MgZnHg4Te6 [Cm]
functional: HLE16
calculated VBM–CBM gap: 0.60 eV

MoCr2C [Cmcm]
functional: DFT-r2SCAN
length of lattice vector a: 2.929 Å
b lattice parameter: 8.530 Å
length of lattice vector c: 6.709 Å
crystallographic density Dx: 8.398 g/cm3
average nearest-neighbor distance ⟨dNN⟩: 2.130 Å

NiAs-type titanium(II) sulfide
functional: PBEsol+DMFT
largest screened d-shell local moment in the paramagnetic phase: 0.209 μ_B
highest instantaneous on-site magnetic moment of the d electrons: 1.622 μ_B
quasiparticle mass enhancement factor m*/mb: 1.289

ordered Ba0.5Sr0.5RuO3 [Imm2], uniaxial strain ∥ [001]: +0.75%
functional: DFT-r2SCAN
length of lattice vector a: 5.604 Å
b lattice parameter: 7.917 Å
length of lattice vector c: 5.699 Å
crystallographic density Dx: 6.870 g/cm3
average nearest-neighbor distance ⟨dNN⟩: 2.120 Å
minimum first-shell distance around Sr: 2.567 Å

HfPtMn [I4mm]
functional: DFT-HSE06
cell volume per atom: 17.5 Å^3/atom

C4H4GaI3N2 [P-1], biaxially strained by +0.8% in the (001) plane
functional: rVV10
cell volume per atom: 19.3 Å^3/atom
measured: unstrained C4H4GaI3N2 (P-1): volume 19.56 Å³/atom (123 K, diffraction)

CuScS2 [P-4m2], using the CuInS2 cell parameters
functional: DFT-r2SCAN
median optical transition energy: 4.159 eV

In3Al2Sb2As3 [Imm2]
functional: SCAN
remark: doubtful: the gap is so narrow that the bands may be crossed or inverted
calculated VBM–CBM gap: 0.11 eV

Ta4Si3P [R-3m]
functional: DFT-PBEsol
mean density of states in a window of roughly ±0.2 eV centred on EF: 0.379 states/eV per atom

Zr3Pd4In2 [P-3m1], external pressure of 6 GPa
functional: DFT-r2SCAN
cell volume per atom: 17.6 Å^3/atom

Ti5Te4 [I4/m], external pressure of 0.5 GPa
functional: DFT-r2SCAN
calculated VBM–CBM gap: 0.00 eV

B20 MnSi [P213], +1.5% uniaxial strain along [001]
functional: PBEsol+DMFT
largest screened d-shell local moment in the paramagnetic phase: 0.657 μ_B
highest instantaneous on-site magnetic moment of the d electrons: 1.964 μ_B
quasiparticle mass enhancement factor m*/mb: 1.813

Cr2NiZn [P4/mmm]
functional: DFT (LDA)
cell volume per atom: 11.1 Å^3/atom

NaSbS2 (sodium antimony disulfide) [C2/m]
functional: DFT-r2SCAN
calculated VBM–CBM gap: 0.55 eV
measured: NaSbS2 (C2/c): optical gap 1.73 eV (at room temperature, by diffuse reflectance, on a powder)

CsAsF4 [C2]
functional: DFT-HSE06
calculated VBM–CBM gap: 6.23 eV

MnFe3B4 [C2/c]
functional: HISS
calculated VBM–CBM gap: 0.00 eV

Zr2NiPd [Pmc2_1]
functional: DFT-r2SCAN
calculated VBM–CBM gap: 0.00 eV

C2H2N2S2 [Pbca]
functional: r2SCAN+D3(BJ)
length of lattice vector a: 8.036 Å
b lattice parameter: 13.04 Å
length of lattice vector c: 8.579 Å
crystallographic density Dx: 1.746 g/cm3
average nearest-neighbor distance ⟨dNN⟩: 1.284 Å
minimum first-shell distance around H: 1.039 Å
measured: a = 8.249 Å (single crystal, 296 K, single-crystal diffraction, on the paper's own axes)

V5Ir [Cmmm]
functional: PET-OMAD-S (machine-learned potential)
Hill-averaged shear modulus GH: 78.54 GPa
E_VRH: 209.8 GPa
Hill-averaged Poisson ratio: 0.336
longitudinal acoustic velocity (polycrystalline average): 5.776 km/s
polycrystalline shear wave velocity: 2.872 km/s
Debye temperature from elastic constants: 408.2 K

ordered ZnSe0.2Te0.8 [I-4]
functional: DFT-r2SCAN
calculated smallest valence-to-conduction band gap at the same k-point: 1.747 eV

BeSnPSb [Cc]
functional: PBE0
cell volume per atom: 23.3 Å^3/atom

Ta4RuFe3 [P4/mmm]
functional: DFT-PBEsol
heat of formation: -0.21 eV per atom

C2N2S2Se [Pnma], external pressure of 1 GPa
functional: rVV10
cell volume per atom: 18.1 Å^3/atom
measured: C2N2S2Se (Pnma) at ambient pressure: volume 20.37 Å³/atom (diffraction)

TaVO4 [Pmc21]
functional: DFT-HSE06
highest spin moment of any atom: 1.643 μ_B